Calculated properties

Q: What does PET-MAD-S 1.6 (machine-learned potential) give for monoclinic Sr3MoSe6 (strontium molybdenum selenide) [C2/m]?
A: The cell volume per atom is 29.8 Å³/atom.

Task: estimate the DFT-PBEsol result for L12-ordered CoNi3.
Answer: cell volume per atom 10.4 Å³/atom

Q: What does DFT-r2SCAN give for tetragonal Y3ZrRh4 intermetallic [P4/mmm] ((001) in-plane biaxial strain of +1%)?
A: The cell volume per atom is 19.7 Å³/atom.

Task: estimate the DFT-r2SCAN result for monoclinic Al2NiAg3 intermetallic [C2/m].
Answer: cell volume per atom 15.4 Å³/atom

Q: What does CHGNet 0.3.0 (machine-learned potential) give for monoclinic AgTaO3 (silver tantalum oxide) [C2/m] (at 3 GPa)?
A: The cell volume per atom is 13.4 Å³/atom.
Experiment gives AgTaO3 (R3c) at ambient pressure a volume of 12.10 Å³/atom (diffraction).

Task: estimate the DFT-r2SCAN result for HfPb [Cmcm].
Answer: cell volume per atom 23.5 Å³/atom

Q: What does DFT-r2SCAN give for monoclinic Ba3Sr2PbO6 (barium strontium lead oxide) [C2]?
A: The cell volume per atom is 19.4 Å³/atom.

Task: estimate the PET-MAD-S 1.6 (machine-learned potential) result for tetragonal HfZrNb2Ga2 intermetallic [P4/mmm].
Answer: cell volume per atom 18.8 Å³/atom

Q: What does PET-OMat-S (machine-learned potential) give for Mn8Ge [I4/mmm] (+0.8% biaxial strain in the (001) plane)?
A: The cell volume per atom is 11.3 Å³/atom.

Task: estimate the DFT-PBEsol result for tetragonal RuCo6Ni intermetallic [P4/mmm].
Answer: cell volume per atom 10.7 Å³/atom

Task: estimate the MACE-MPA-0 (machine-learned potential) result for SiO2 [C2/m].
Answer: cell volume per atom 8.5 Å³/atom
Experiment gives SiO2 (P3221) a volume of 13.03 Å³/atom (diffraction).

Q: What does PET-OMat-S (machine-learned potential) give for trigonal BaMgAu2As2 (barium magnesium gold arsenide) [P-3m1]?
A: The cell volume per atom is 23.4 Å³/atom.

Task: estimate the MEAM (force field) result for cubic Fe3Al intermetallic [Fm-3m] (uniaxial strain ε = -0.75% along [110]).
Answer: cell volume per atom 11.9 Å³/atom

Q: What does r2SCAN+D3(BJ) give for orthorhombic SeOH2 [Pca21] (at 6 GPa)?
A: The cell volume per atom is 9.8 Å³/atom.

Task: estimate the DFT-PBEsol result for tetragonal UNCl [P4/nmm] (uniaxial strain ε = +1% along [001]).
Answer: cell volume per atom 17.0 Å³/atom
In the lab, unstrained UNCl (P4/nmm) shows a volume of 17.97 Å³/atom (diffraction).

Task: estimate the DFT-r2SCAN result for PbSnSTe [P21/m].
Answer: cell volume per atom 29.7 Å³/atom

Q: What does EAM (force field) give for Fe6Co2PdNi [P4mm] (remark: doubtful: it relaxed to a cell whose proportions differ from the given one's by over 8%)?
A: The cell volume per atom is 11.8 Å³/atom.

Task: estimate the BEEF-vdW result for RuIn3 [P42/mnm].
Answer: cell volume per atom 23.6 Å³/atom

Task: estimate the DFT-r2SCAN result for tetragonal Ti3VMo4Pd4 intermetallic [I4mm].
Answer: cell volume per atom 15.2 Å³/atom

Q: What does DFT-PBEsol give for cubic LiZrNiIn intermetallic [F-43m]?
A: The cell volume per atom is 15.4 Å³/atom.

Q: What does EAM (force field) give for orthorhombic TiMo7 intermetallic [Cmmm] ((100) in-plane biaxial strain of -3%)?
A: The cell volume per atom is 15.3 Å³/atom.

Q: What does PET-OMat-S+D3(BJ) (machine-learned potential) give for orthorhombic GaVO4 (gallium vanadium oxide) [Cmcm] (uniaxial strain ε = -1.5% along [100])?
A: The cell volume per atom is 11.8 Å³/atom.

Task: estimate the DFT-PBEsol result for rhombohedral Ag3Cu2NiIn2 intermetallic [R3m] (at 20 GPa).
Answer: cell volume per atom 13.8 Å³/atom

Q: What does sX-LDA give for orthorhombic Ga2NP [Pmn21]?
A: The cell volume per atom is 15.1 Å³/atom.

Task: estimate the DFT-r2SCAN result for rhombohedral InGa5B2P8 [R3m].
Answer: cell volume per atom 18.7 Å³/atom

Q: What does OFR2 give for Ir2GaB2 [I4/mmm]?
A: The cell volume per atom is 11.4 Å³/atom.

Q: What does DFT-r2SCAN give for orthorhombic Sc3Hf2TiIr6 intermetallic [Cmmm]?
A: The cell volume per atom is 16.7 Å³/atom.

Task: estimate the DFT-r2SCAN result for triclinic HgGa2SSe3 [P1].
Answer: cell volume per atom 25.4 Å³/atom

Q: What does DFT-PBEsol give for Li3PSSe3 [Cm]?
A: The cell volume per atom is 21.6 Å³/atom.

Q: What does PET-OMat-S (machine-learned potential) give for Mg6TeSe5 [C2/m]?
A: The cell volume per atom is 21.9 Å³/atom.

Task: estimate the DFT-PBEsol result for GdYIn2Al4 [P4/mmm].
Answer: cell volume per atom 20.5 Å³/atom

Q: What does DFT-r2SCAN give for Sc5Co4Pd [P4/mmm] (-2% biaxial strain in the (001) plane)?
A: The cell volume per atom is 15.2 Å³/atom.